Hg2S7Zn5 [No. 160] was studied in HISS, where its calculated VBM–CBM gap equals 1.8 eV.
Within r²SCAN+D4, CCl6Ga4O [No. 160] (under 1 GPa pressure) is found to have a V/N of 24 A^3/atom.
Sr5Bi2OTe [P4/mmm] (at 1.5 GPa) was studied in GGA-PBEsol, where its hole conductivity effective mass (directional harmonic mean) equals 0.153 m0.
Within GGA-PBEsol, Cd3S4Zn [No. 215] is found to have an effective mass of electrons of 0.13 m0.
Al3GaTi2 [No. 166] was studied in GGA-PBEsol, where its elastic tensor component C44 equals 95.87 GPa, its VRH Poisson's ratio equals 0.180, its v_L (polycrystal) equals 7.487 km/s, its v_t (polycrystal) equals 4.675 km/s and its elastic Debye temperature θ_D equals 615.4 K.
AgNCO [R3m] was studied in vdW-DF-cx (remark: doubtful: it relaxed to a cell whose proportions differ from the given one's by over 8%), where its effective mass of electrons equals 0.63 m0.
Within HSE06+D3, SnGeSSe3 [P3m1] (+0.8% biaxial strain in the (0001) plane) is found to have a calculated E_g^dir of 1.110 eV, an E_strain of 1.341 meV atom⁻¹ and an average in-plane normal stress (+ tensile, − compressive) of 1.131 GPa.
Within HSE06 hybrid DFT, BaGa2PbZn [No. 44] is found to have a calculated VBM–CBM gap of 0.0 eV.
Within DFT-LDA, Zn2NiO3 [P-3m1] is found to have a maximum local spin moment of 1.494 μB.
aluminium sulphide [No. 109] was studied in WC, where its effective mass of electrons equals 0.45 m0.
Measurements on Ca3MnNiO6 (R-3c) find an ordered moment of 2.2 μB (for Mn, neutron powder diffraction). Within GGA-PBEsol, Ca3MnNiO6 [No. 167] (remark: not the ground state) is found to have a maximum local spin moment of 2.574 μB.
BaO6PbV2 [No. 123] was studied in r2SCAN meta-GGA, where its magnetic moment equals 0.2 μ_B/atom.